First-principles data

When monoclinic KNa3Ba2O4 (potassium sodium barium oxide) in No. 11 is calculated with HSE06, the theoretical smallest valence-to-conduction band separation at the same k-point is 4.13 eV.
When ThZnSbN in P4/nmm is calculated with HSE06, the theoretical smallest valence-to-conduction band separation at the same k-point is 0.42 eV and the theoretical Eg (with SOC) is 0.13 eV.
We ran HSE06 on rhombohedral Sr7Ag2O12 (strontium silver oxide) in No. 155 and found that its theoretical smallest valence-to-conduction band separation at the same k-point is 2.33 eV.
When rhombohedral W2Se3S in No. 160 is calculated with HSE06, the theoretical smallest valence-to-conduction band separation at the same k-point is 1.96 eV and the theoretical Eg (with SOC) is 1.56 eV.
When rhombohedral KErS2 (potassium erbium sulfide) in No. 166 is calculated with HSE06 (remark: 4f levels left out), the theoretical smallest valence-to-conduction band separation at the same k-point is 4.13 eV.
We ran HSE06 on BaSn2O5 in P-1 and found that its theoretical smallest valence-to-conduction band separation at the same k-point is 4.37 eV, its theoretical Eg (with SOC) is 4.29 eV, its theoretical density is 5.78 g/cm^3 and its energy above the convex hull of competing phases is 17 meV per atom.
When 27R-SiC in No. 160 is calculated with HSE06, the theoretical smallest valence-to-conduction band separation at the same k-point is 4.20 eV. Experiment gives SiC (cubic, F-43m) a smallest direct gap of 6.0 eV (300 K).
We ran HSE06 on Sr3Ca(O2)4 in P4/mmm and found that its theoretical smallest valence-to-conduction band separation at the same k-point is 4.74 eV and its theoretical Eg (with SOC) is 4.72 eV.
We ran r²SCANh on hexagonal Sr2AgAsI2 in No. 194 and found that its theoretical smallest valence-to-conduction band separation at the same k-point is 1.37 eV, its theoretical Eg (with SOC) is 1.31 eV, its theoretical density is 4.77 g/cm^3 and its energy above the convex hull of competing phases is 15 meV per atom.
When cubic Rb2LiGdH6 (rubidium lithium gadolinium hydride) in No. 225 is calculated with r²SCAN+rVV10, the theoretical smallest valence-to-conduction band separation at the same k-point is 3.03 eV.
We ran HSE06 on orthorhombic Cu2MoO4 (copper molybdenum oxide) in No. 70 and found that its theoretical smallest valence-to-conduction band separation at the same k-point is 2.55 eV and its theoretical Eg (with SOC) is 2.53 eV.
We ran PBEsol on LuCuS2 in P3m1 and found that its theoretical smallest valence-to-conduction band separation at the same k-point is 1.80 eV.
When anosovite-type Ta3N5 is calculated with HSE06, the theoretical smallest valence-to-conduction band separation at the same k-point is 2.48 eV and the theoretical Eg (with SOC) is 2.28 eV.
We ran HSE06 on NdTaO4 in P2 (remark: 4f levels left out) and found that its theoretical smallest valence-to-conduction band separation at the same k-point is 5.97 eV.
We ran HSE06 on monoclinic Li2Cr2O7 (lithium chromium oxide) in No. 15 and found that its theoretical smallest valence-to-conduction band separation at the same k-point is 3.89 eV.
When Bi2Te2S in R-3m is calculated with HSE06+D3, the theoretical smallest valence-to-conduction band separation at the same k-point is 0.44 eV, the theoretical Eg (with SOC) is 0.42 eV, the theoretical density is 7.94 g/cm^3 and the energy above the convex hull of competing phases is -6 meV per atom. Experiment gives it a band gap of 0.22 eV (polycrystal, from the Seebeck coefficient against temperature) and a density of 7.4 g/cm³ (tetradymite, specific gravity of mineral).